Ni2PtMn (Pmmm) | r2SCAN meta-GGA (remark: doubtful) | electronic DOS in a window of about ±0.4 eV centered on the Fermi energy 1.043 states/eV per atom | maximum spin magnetic moment on a single atom 3.806 μB
monoclinic HfTi2Zn2Al2 (C2/m), biaxially strained by +1.5% in the (001) plane | DFT (PBEsol) | electronic DOS in a window of about ±0.4 eV centered on the Fermi energy 0.760 states/eV per atom | ΔE vs. the undeformed cell 4.786 meV per atom | mean in-plane stress σ∥ (positive = tensile) 3.139 GPa
monoclinic Y3Cu2Pd2Ga4 (Cm), biaxially strained by +4.5% in the (001) plane | DFT (PBEsol) | electronic DOS in a window of about ±0.4 eV centered on the Fermi energy 0.593 states/eV per atom | ΔE vs. the undeformed cell 24.20 meV per atom | mean in-plane stress σ∥ (positive = tensile) 4.581 GPa
cubic FeGa12 (Im-3), in the unit cell of FeAl12 | r2SCAN meta-GGA | electronic DOS in a window of about ±0.4 eV centered on the Fermi energy 0.332 states/eV per atom
orthorhombic Hf4Au4BiSb3 (Fmm2) | HSE06+D3(BJ) | electronic DOS in a window of about ±0.4 eV centered on the Fermi energy 0.347 states/eV per atom
orthorhombic LiCa5Hg5Sn (Imm2) | DFT (PBEsol) | electronic DOS in a window of about ±0.4 eV centered on the Fermi energy 0.509 states/eV per atom
Ruddlesden-Popper Sr2FeO4, parallel spin alignment | OFR2 | electronic DOS in a window of about ±0.4 eV centered on the Fermi energy 0.331 states/eV per atom | spin polarisation in the vicinity of the Fermi level -50.87 % | maximum spin magnetic moment on a single atom 2.840 μB; vs measured: Sr2FeO4 (I4/mmm): ordered moment 3.5 μB (for Fe, the largest in a cycloid that falls to 1.9 μB, at 1.8 K, by neutron diffraction, on a powder)
trigonal In3AsSb2 (P-3m1), under uniaxial strain of +1.6% in the [0001] direction, other dimensions fixed | r2SCAN meta-GGA | electronic DOS in a window of about ±0.4 eV centered on the Fermi energy 0.499 states/eV per atom | ΔE vs. the undeformed cell 1.789 meV per atom | uniaxial stress σ (positive in tension) 1.337 GPa